Q: What does r2SCAN give for a neutral oxygen vacancy defect in monoclinic La4CuAl3O12 (#14)?
A: The change of the net moment by a vacancy is 0.00 μB.

Task: estimate the r2SCAN result for orthorhombic V15IrB16 (#25).
Answer: shear modulus 234 GPa and Young's modulus 554 GPa

Task: estimate the r2SCAN+U result for cubic cobalt aluminate (#227).
Answer: largest atomic moment 2.50 μB, magnetisation 0.00 T and lead of parallel spins over the best other order -10.5 meV per magnetic atom
As measured, CoAl2O4 (Fd-3m) has an ordered moment of 1.9 μB (spinel, for Co, 3 K, neutron powder diffraction).

Task: estimate the r2SCAN result for orthorhombic LaTeBr (#62).
Answer: electronic permittivity by r2SCAN 5.79

Task: estimate the r2SCAN result for WFeSi (Pnma).
Answer: largest atomic moment 2.08 μB, magnetisation 0.00 T, size of the spin polarisation at Fermi level 0.00 % and lead of parallel spins over the best other order -45 meV per magnetic atom

Q: What does r2SCAN give for tetragonal Ta3In (#129)?
A: The density is 14.13 g/cm³, the cohesive energy is 6.48 eV/atom and the states at Fermi level is 0.768 per eV per atom.

Q: What does r2SCAN give for monoclinic Co8Ge3As5 (#6)?
A: The density is 8.52 g/cm³, the energy above competing phases is -2 meV/atom, the cohesive energy is 4.17 eV/atom and the states at Fermi level is 0.22 per eV per atom.

Q: What does PBEsol give for A15 Mo3Al (Pm-3n)?
A: The bulk modulus is 240 GPa.